First-principles data

With PET-MAD-S 1.6 (machine-learned potential), we obtain for tetragonal MgSr3Se4 in P4/mmm, No. 123 a C44 of 25.72 GPa, a highest Γ-point phonon frequency of the simulation cell of 228.1 cm^-1, a Poisson's ratio (Hill) of 0.226, a longitudinal sound speed in the polycrystalline material of 4.536 km s⁻¹, a vt (polycrystal) of 2.700 km s⁻¹ and a θD^el of 291.2 K.
Calculations on tetragonal Al2Te3 in I4_1md, No. 109 with WC yield a CBM effective mass of 0.36 m_0.
Calculations on orthorhombic NiCoSi2 in Pmm2, No. 25 (periodic 1/1 multilayer) with AM05 yield a density of states N(E) averaged over approximately EF ± 0.4 eV of 0.447 states/eV per atom, a degree of spin polarisation around EF of -9.41 % and a largest local spin magnetic moment μ_spin of 0.224 μB.
Calculations on hexagonal InPdPtY in P6_3mc, No. 186 with r2SCAN yield a lattice parameter along the a axis of 4.562 angstrom, a c lattice constant of 8.984 angstrom, a volumetric mass density of 10.36 g/cm^3, a mean nearest-neighbour (NN) spacing of 2.812 angstrom and a mean separation ⟨d⟩ between palladium and its 11 closest neighbors of 2.952 angstrom.
With PBEsol, we obtain for orthorhombic ZrHfPb2O6 in Amm2, No. 38 (periodic 2/2 multilayer) a harmonic mean of the directional hole effective masses of 0.569 m_0.
Calculations on orthorhombic Mo2NbZrGe2 in Pmn2_1, No. 31 with PET-MAD-S 1.6 (machine-learned potential) yield a ΔEf of -0.50 eV atom⁻¹.
Calculations on tetragonal SnCdCuAgSe4 in I-4, No. 82 with PBEsol yield a volume of 25.6 Å3/atom.
Calculations on hexagonal CuLaSi in P6_3/mmc, No. 194 with r2SCAN yield a ΔEf of -0.67 eV atom⁻¹.
With HSE06, we obtain for BeHgGe2As4 in I-4 a computed VBM–CBM gap of 0.87 eV.
With PBEsol+DMFT, we obtain for B2 InRh a largest persistent d-electron local moment in the paramagnet of 0.082 μB, a maximum short-time (τ = 0) d-shell moment of 1.143 μB and a QP mass enhancement of 1.146.
With LDA, we obtain for trigonal AlScTe2 in P-3m1, No. 164 (periodic 4/4 multilayer) a volume of 24.3 Å3/atom.
With r2SCAN, we obtain for trigonal AuPtAg4 in P-3m1, No. 164 (periodic 3/3 multilayer) a volumetric mass density of 13.53 g/cm^3, a mean nearest-neighbour (NN) spacing of 2.856 angstrom, a lattice parameter along the a axis of 2.856 angstrom, a c lattice constant of 42.95 angstrom, a mean separation ⟨d⟩ between gold and its 12 closest neighbors of 2.898 angstrom and a mean separation ⟨d⟩ between platinum and its 12 closest neighbors of 2.862 angstrom.
Calculations on monoclinic NiPt2Hf3 in P2_1/m, No. 11 with r2SCAN yield a volume of 17.8 Å3/atom.
With LDA, we obtain for tetragonal BiSbO4 in I4_1/a, No. 88 (remark: doubtful: it includes the strain energy of another functional's geometry) a ΔEf of -1.63 eV atom⁻¹.
Calculations on Sc2NAs in R-3m with OFR2 yield a computed VBM–CBM gap of 0.00 eV.
With HISS, we obtain for 2H-Au a C33 of 215.2 GPa, a C44 of 25.13 GPa, a Poisson's ratio (Hill) of 0.402, a longitudinal sound speed in the polycrystalline material of 3.197 km s⁻¹, a vt (polycrystal) of 1.297 km s⁻¹ and a θD^el of 168.3 K. When Au (3-layer polytype, Fm-3m) is measured, the Debye temperature is 170 K (calorimetric, Debye curve fitted where Cm = half of 3R). When Au (Fm-3m) is measured, the longitudinal speed of sound is 3.24 km/s (polycrystal, 295 K) and the transverse speed of sound is 1200 m/s (293 K, hard drawn). When Au (fcc, Fm-3m) is measured, the Poisson's ratio is 0.44.